We ran PET-OMat-S (machine-learned potential) on ZrTa (#164) and found that its formation energy is 0.24 eV/atom. We ran PBE+D3(BJ) on K4PbCSe (R3m) and found that its formation energy is 0.02 eV/atom. We ran revTPSS on MgSiPAs (#160) (remark: doubtful: it includes the strain energy of another functional's geometry) and found that its formation energy is -0.13 eV/atom. We ran MACE-MPA-0 (machine-learned potential) on TiNbO4 (#113) and found that its formation energy is -2.88 eV/atom. When In2SeS (#164) is calculated with LDA (remark: doubtful: it includes the strain energy of another functional's geometry), the formation energy is -0.52 eV/atom. We ran r2SCAN+rVV10 on CdZnO2 (#123) (remark: doubtful: it includes the strain energy of another functional's geometry) and found that its formation energy is -1.20 eV/atom. We ran MACE-MPA-0 (machine-learned potential) on FeNi3B4 (#6) and found that its formation energy is -0.26 eV/atom. We ran PBEsol on TiZrO4 (#88) and found that its formation energy is -3.35 eV/atom. When TiZrO4 (alloy, Pbcn) is measured, the formation enthalpy is -2024 kJ/mol (298 K, oxide-melt solution calorimetry).